Calculated properties

At the AM05+U level, LiZnBN2 [I-4m2] shows an elastic constant C13 of 77.97 GPa, an elastic constant C33 of 234.7 GPa, an elastic constant C44 of 13.03 GPa, a Poisson's ratio (Hill average) of 0.361, a longitudinal speed of sound in a polycrystal of 6.541 km/s and a transverse speed of sound in a polycrystal of 3.054 km/s.
According to HSE06, ScBiS₃ [R3c] ((0001) biaxial strain, ε = +2%) has a calculated band gap of 2.57 eV.
According to GFN1-xTB (tight binding), Nb [Cccm] (remark: doubtful: it relaxed to a cell whose proportions differ from the given one's by over 8%) has a volume of 19.8 Å³ per atom. Measurements on Nb (Im-3m) find a volume of 17.98 Å³/atom (diffraction).
At the HLE17 level, Sn₃PtS₇Te [R3m] shows a hole mass (harmonic mean over directions) of 0.997 m_e.
According to OFR2, Hf2Si [I4/mcm] has a density of states within about 0.2 eV of the Fermi level of 0.382 states/eV per atom.
According to PET-OMat-S (machine-learned potential), La₉Rh₂Sn₃ [P-3m1] has a formation energy of -0.52 eV per atom.
At the HSE06 level, Cs2ReF6 [P-3m1] (-1.5% biaxial strain in the (0001) plane) shows a largest spin moment on one atom of 1.551 μB.
At the rev-vdW-DF2 level, W₂VS₃Se₃ [Cm] ((100) biaxial strain, ε = -1.5%) shows a volume of 18.6 Å³ per atom.
According to HLE17, KCdCrBr₆ [P312] ((0001) biaxial strain, ε = -1%) has a magnetic moment of 0.33 μB per atom.
According to r2SCAN, Ru₂Te₃ [R-3] has a density of states within about 0.2 eV of the Fermi level of 0.726 states/eV per atom.
At the LDA level, CaAuBi [P6₃mc] shows a density of states within about 0.2 eV of the Fermi level of 0.194 states/eV per atom.
According to r2SCAN, Ba₂CdN₂ [I4/mmm] (+1% [110] uniaxial strain, lateral dimensions fixed) has a mean distance to the nearest neighbour of 2.278 Å, a shortest distance from Ba to its first shell of neighbours of 2.606 Å and a longest distance from Ba to its first shell of neighbours of 2.606 Å.
At the PET-MAD-S 1.6 (machine-learned potential) level, tetragonal YNbO₄ ((001) biaxial strain, ε = -1%) shows a volume of 12.2 Å³ per atom. In the lab, unstrained YNbO4 (C2/c) shows a volume of 12.22 Å³/atom (diffraction).
At the PBEsol level, AgCo₃Al₄ [P4/mmm] shows a volume of 12.4 Å³ per atom.
At the HSE06 level, TiCu₂Al [Fm-3m] shows an elastic constant C44 of 107.8 GPa, a Poisson's ratio (Hill average) of 0.298, a longitudinal speed of sound in a polycrystal of 6.072 km/s, a transverse speed of sound in a polycrystal of 3.255 km/s and an elastic Debye temperature of 454.1 K.
At the PBEsol level, Sr₃NiBi₂O₉ [P-3m1] shows a density of states within about 0.4 eV of the Fermi level of 0.193 states/eV per atom.